When Cu18In9Ga8SbO36 (P-3m1) is calculated with r2SCANh, the volume is 12 Å³ per atom.

We ran r2SCANh on rhombohedral Zn16Al15Si2As15S16 (R3m, #160) and found that its volume is 21 Å³ per atom.

We ran DFT (PBEsol) on LaY3Hf2Ta2N10 (Pm) and found that its volume is 13 Å³ per atom.

When Ba4Sr2C9 (C2/m) is calculated with r2SCAN+rVV10, the volume is 19 Å³ per atom.

When monoclinic Sc5Te4Se4 (C2/m, #12) is calculated with r2SCAN+rVV10, the volume is 27 Å³ per atom.

In experiments on Sr4IrO6 (R-3c), the volume is 14.79 Å³/atom (diffraction). When rhombohedral Sr4IrO6 (R-3c, #167) is calculated with DFT (r2SCAN), the volume is 15 Å³ per atom.

We ran DFT (r2SCAN) on monoclinic CaAlSiN3 (Cc, #9) and found that its volume is 12 Å³ per atom.

When tetragonal BaLa5ZnS5 (P4/nmm, #129) is calculated with DFT (r2SCAN), the volume is 27 Å³ per atom.